{"formula": "trigonal LaMnSbO6", "sg": "P312", "xc": "hybrid DFT (HSE06)", "computed band gap Eg [eV]": 4.09}
{"formula": "ZrIrSi", "case": "(100) slab, about 13 Å thick, with Pb for the outermost Si", "xc": "DFT (r2SCAN)", "computed band gap Eg [eV]": 0.00}
{"formula": "RuPt", "sg": "R-3m", "xc": "OFR2", "computed band gap Eg [eV]": 0.00}
{"formula": "(11-20)-oriented trigonal Ga3N2P surface", "sg": "P3m1", "case": "5.1 Å film", "xc": "HSE12", "computed band gap Eg [eV]": 1.97}
{"formula": "BiScO3", "sg": "R3c", "xc": "DFT (r2SCAN)", "computed band gap Eg [eV]": 3.51}
{"formula": "BaPb2Br3I3", "sg": "P-6", "xc": "DFT (r2SCAN)", "computed band gap Eg [eV]": 3.09}
{"formula": "CrTi2Te4", "sg": "C2/m", "case": "(110) surface, 3.6 Å film", "xc": "TASK", "remark": "doubtful: the gap is so narrow that the bands may be crossed or inverted", "computed band gap Eg [eV]": 0.13}
{"formula": "W4Pt4AgAu3", "sg": "I4mm", "xc": "SCAN+rVV10", "computed band gap Eg [eV]": 0.00}
{"formula": "ZnSnBi2", "sg": "I-42d", "case": "(110) surface, 6.9 Å film", "xc": "hybrid DFT (HSE06)", "remark": "doubtful", "computed band gap Eg [eV]": 0.23}
{"formula": "(110)-oriented orthorhombic ordered SnS0.5SeTe0.5 surface", "sg": "Imm2", "case": "5.4 Å film", "xc": "hybrid DFT (HSE06)", "remark": "doubtful", "computed band gap Eg [eV]": 0.35}
{"formula": "(001)-oriented monoclinic La2Rh2Zn surface", "sg": "C2/c", "case": "3.8 Å film", "xc": "hybrid DFT (HSE06)", "computed band gap Eg [eV]": 0.00}
{"formula": "(100)-oriented tetragonal AgCd2AlS4 surface", "sg": "I-42m", "case": "11.5 Å film", "xc": "hybrid DFT (HSE06)", "computed band gap Eg [eV]": 2.25}
{"formula": "hexagonal plutonium(III) chloride (PuCl3)", "sg": "P63/m", "case": "(0001) surface, 6.2 Å film", "xc": "LDA+U", "remark": "doubtful", "computed band gap Eg [eV]": 0.00}
{"formula": "tetragonal ordered Hf0.5Ti0.5PdCuAl", "sg": "P-4m2", "xc": "AM05", "computed band gap Eg [eV]": 0.00}
{"formula": "cubic cobalt diselenide (CoSe2)", "sg": "Fd-3m", "case": "(001) surface, 4.8 Å film", "experiment": "bulk CoSe2 (Pa-3): band gap = 0 eV (a metal, no gap)", "xc": "v2-sregTM", "computed band gap Eg [eV]": 0.00}
{"formula": "Cd6SSe4Te", "sg": "C2", "xc": "SCAN+rVV10", "computed band gap Eg [eV]": 0.87}